Computed values

PtSn4 (space group Ccce, No. 68) ((001) biaxial strain, ε = +2%) was studied in r2SCAN, where its computed band gap equals 0.00 eV. In the lab, unstrained PtSn4 (orthorhombic PtSn4 type, Ccce) shows a band gap of 0 eV (metallic, no gap).

Within HSE06@PBE, MgSnPbBr6 (space group P312, No. 149) (under 8 GPa) is found to have a computed band gap of 2.13 eV.

WMoS3Se (space group P3m1, No. 156) (+1% biaxial strain in (0001), no Poisson relaxation) was studied in HSE06@PBE, where its computed band gap equals 1.21 eV.

PbHfO3 (space group P4mm) was studied in MS2, where its computed band gap equals 2.26 eV. As measured, PbHfO3 (perovskite, Pbam) has a band gap of 3.4 eV (optical measurement).

MgSiP2 (space group P3m1, No. 156) (in the MgSiAs2 lattice) was studied in r2SCAN, where its computed band gap equals 0.00 eV. In the lab, unstrained MgSiP2 (chalcopyrite, I-42d) shows a band gap of 2.03 eV (298 K, pseudodirect, E perpendicular to c, photoconductivity).

Within HSE06@PBE, Ga3AlO6 (space group R3, No. 146) ((0001) biaxial strain, ε = +3%) is found to have a computed band gap of 4.02 eV. Experimentally, Al0.5Ga1.5O3 (alloy, monoclinic beta, C2/m) has a band gap of 5.15 eV (film, XPS energy loss onset).

Hf3TeSSe4 (space group Cm, No. 8) was studied in PBE, where its computed band gap equals 0.16 eV.

Na2CuF4 (space group P2_1/c, No. 14) was studied in PBEsol, where its computed band gap equals 0.88 eV.

Within r2SCAN, Co2AgCu3 (space group Pm, No. 6) is found to have a computed band gap of 0.00 eV.

NbP (space group I41md) (-1% uniaxial strain along [110]) was studied in HSE06 (remark: doubtful: the step to a band edge, which was taken from another method's bands, may not hold here), where its computed band gap equals 0.00 eV. When unstrained NbP (I41md) is measured, the band gap is 0 eV (a metal, no gap).

Ba4Cu2O3Se3 (space group Cm, No. 8) (in the Ba4Cu2O3S3 lattice) was studied in HSEsol, where its computed band gap equals 0.80 eV.

Within HSE06, Sn2TiSe3Te3 (space group P3m1, No. 156) is found to have a computed band gap of 0.00 eV.

CaMgRb2F6 (space group Fm-3m, No. 225) (uniaxial [001] strain of -1%) was studied in HSE06@PBE, where its computed band gap equals 8.95 eV.

Within HSE06@PBE, Rb2Ge2Br3I3 (space group Cm) (on the lattice of Cs2Ge2Br3I3) is found to have a computed band gap of 0.86 eV.

Sr2HfSnO6 (space group I4/m, No. 87) was studied in PBE+U, where its computed band gap equals 3.59 eV.

Within PBEsol, Ga2AlAs3 (space group P3m1, No. 156) ((0001) biaxial strain, ε = -0.75%) is found to have a computed band gap of 0.75 eV.

Within HSE06@PBE, Ge2CO2 (space group I-4m2, No. 119) is found to have a computed band gap of 2.69 eV.

ZrGe2SiS8 (space group C2/m, No. 12) was studied in LDA, where its computed band gap equals 0.00 eV.

Within HSE06@PBE, 4H-Si is found to have a computed band gap of 1.13 eV. As measured, Si (diamond-type) has a band gap of 1.1 eV (indirect).

H2Sb2HfO6 (space group P-3m1, No. 164) was studied in HSE06, where its computed band gap equals 4.68 eV.

KLaHfTiO6 (space group F-43m, No. 216) (under 2 GPa) was studied in HSE03, where its computed band gap equals 3.61 eV.

Within r²SCANh, Sc2AlN3 (space group Immm, No. 71) ((001) biaxial strain, ε = -3%) is found to have a computed band gap of 1.30 eV.

Within PBEsol, alpha-MoSi2 (space group I4/mmm, No. 139) (uniaxial [001] strain of +1.2%) is found to have a computed band gap of 0.00 eV.

Within PBEsol0, Cu2ZnSiSe4 (space group I-42m) is found to have a computed band gap of 2.30 eV. When Cu2ZnSiSe4 (wurtz-stannite, Pmn21) is measured, the band gap is 2.2 eV (300 K, indirect).